Calculated properties

Formula & Symmetry & System & Method & Remark & Result & expt. \\
\hline
Na2Ba2UO2S4 & P-1 & +3.6% uniaxial strain along [001] & r²SCAN & - & volume 23.7 Å³ per atom & unstrained Na2Ba2UO2S4 (P-1): volume = 22.92 Å³/atom (100 K, diffraction) \\
AuPdCo$_{6}$In$_{4}$ & P3m1 & - & vdW-DF2 & - & density of states within about 0.4 eV of the Fermi level 1.153 states/eV per atom; spin polarisation near the Fermi level -60.76 %; largest spin moment on one atom 1.663 μB & - \\
Ti$_{4}$SnS$_{10}$ & C2/m & - & LDA & doubtful: the gap is so narrow that the bands may be crossed or inverted & theoretical smallest direct gap 0.135 eV & - \\
CoPd$_{5}$ & R32 & under biaxial strain of -3% in the (0001) plane & r²SCAN & doubtful: the cells may be in different spin or electronic states, so their differences needn't come from the stated change & net magnetic moment 0.64 μB per atom & - \\
UNi$_{4}$Al & F$\bar{4}$3m & under biaxial strain of +1% in the (001) plane & r²SCAN & - & volume 13.3 Å³ per atom & - \\
TiRuRhAl & F$\bar{4}$3m & under biaxial strain of +2.4% in the (110) plane & LDA & - & density of states within about 0.2 eV of the Fermi level 0.086 states/eV per atom; energy relative to the unstrained cell 19.83 meV/atom; mean in-plane stress, positive in tension 9.422 GPa & - \\
Yb$_{4}$Bi$_{2}$O & I4/mmm & - & PBEsol & 4f levels left out & theoretical smallest direct gap 0.683 eV & - \\
CrInF6 & R-3 & - & PBEsol & - & elastic constant C44 49.98 GPa; largest spin moment on one atom 2.791 μB; magnetocrystalline anisotropy (positive for an easy axis) -0.004 meV/atom; magnetocrystalline anisotropy per volume (positive for an easy axis) -0.043 MJ/m³; orbital moment of the most magnetic element -0.040 μB; Poisson's ratio (Hill average) 0.122 & - \\
wurtzite zinc selenide & P6$_{3}$mc & under uniaxial strain of -1.5% in the [11$\bar{2}$0] direction & PBEsol & - & volume 22.2 Å³ per atom & unstrained ZnSe (P63mc): volume = 22.39 Å³/atom (diffraction) \\
K$_{4}$Au$_{2}$PBi & Amm2 & under uniaxial strain of -2% in the [100] direction & HSE06 & - & volume 32.5 Å³ per atom & - \\
Co$_{6}$BGa$_{2}$ & P$\bar{6}$2m & in the ferromagnetic phase & PBEsol+SOC & - & density of states within about 0.2 eV of the Fermi level 1.296 states/eV per atom; largest spin moment on one atom 1.068 μB; largest orbital moment on one atom, in size 0.078 μB & - \\
Pt$_{5}$SSe$_{4}$Te$_{5}$ & P3m1 & +1% biaxial strain parallel to (0001), zero out-of-plane strain & HSE06+D3(BJ) & - & theoretical band gap 0.00 eV & - \\